Calculated properties

* YI3 in R-3: PBE+D3(BJ) static permittivity 7.5
* Al₂Ga₄P₃As₃ in P1, No. 1: DFT-r2SCAN static permittivity 11.4
* Sc₂In₃AlN₆ in C2/m, No. 12: DFT-PBEsol static permittivity 49.5
* half-Heusler LiZnP: DFT (LDA) (remark: doubtful) static permittivity 14.7; vs expt.: static permittivity 9.6 (zincblende)
* AlInPAs in Cm: DFT-PBEsol (remark: doubtful) static permittivity 12.8
* Li₃AlGa₂S₆ in C2, No. 5: PBE+D3(BJ) static permittivity 8.7
* Mg₃ZnO₄ in P4̄3m, No. 215: DFT-PBE static permittivity 6.8
* MgZnO₂ in Cmmm, No. 65: DFT-PBEsol static permittivity 7.1
* layered LiCoO₂: DFT-PBEsol (remark: doubtful) static permittivity 16.2
* CaZn₂P₂ in C2/m, No. 12: DFT-PBEsol (remark: doubtful) static permittivity 19.1
* HfZrCl₈ in P2, No. 3: PBE+D3(BJ) static permittivity 5.9
* HfGeO₄ in Pc, No. 7: DFT-PBE static permittivity 16.7
* Na5LiCl4Br2 in C2: DFT-PBEsol static permittivity 11.6
* Na₂PtH₄ in I4/mmm, No. 139: DFT-PBE static permittivity 7.2
* Ge3SnSi2N8 in Pm: DFT-PBEsol static permittivity 11.0
* Mg₄TeSSe₂ in I4̄2m, No. 121: DFT-PBEsol static permittivity 7.5
* LuBiAl₂O₆ in R3, No. 146: DFT-PBE static permittivity 30.8
* YLu₃O₆ in Cm, No. 8: DFT-PBEsol static permittivity 20.6
* cubic perovskite KZnF3 in Pm-3m: DFT-PBE static permittivity 10.2; vs expt.: static permittivity 8.6 (single crystal, infrared reflectivity at room temperature)
* HfSnGeSiO₈ in Imm2, No. 44: DFT-PBEsol static permittivity 31.6
* Mg₄I₃Br₅ in Cm, No. 8: PBE+D3(BJ) static permittivity 6.7
* Li4Zn4AsP3 in P-43m: DFT-PBE (remark: doubtful) static permittivity 16.9
* CsRb₃K₂Br₆ in Cmmm, No. 65: DFT-PBE static permittivity 11.1
* ZnSiN₂ in P2₁/c, No. 14: DFT-PBE static permittivity 9.8
* TiGe₂O₆ in C2, No. 5: DFT-PBE static permittivity 6.7
* BAlNP in Pmc2₁, No. 26: DFT-PBEsol (remark: doubtful) static permittivity 15.4
* SiGe₅N₈ in R3̄m, No. 166: DFT-PBE static permittivity 15.5
* SiGe₃O₈ in C2, No. 5: DFT-PBEsol static permittivity 5.3
* ferroelectric LiNbO₃: DFT-PBE static permittivity 36.9; vs expt.: static permittivity 28 (single crystal, along polar axis)
* NaYSe₂ in R3̄m, No. 166: DFT-r2SCAN static permittivity 12.8
* NaLiNb₂O₆ in R3, No. 146: DFT-PBEsol static permittivity 40.4
* NaLi3H4 in Pm-3m: DFT-PBE static permittivity 26.8